SevenNet-l3i5 (machine-learned potential) gives potassium tetrabromopalladate in #123 (under uniaxial strain of +3% in the [001] direction) a volume of 37 Å³ per atom. Experiment gives unstrained K2PdBr4 (P4/mmm) a volume of 33.79 Å³/atom (diffraction).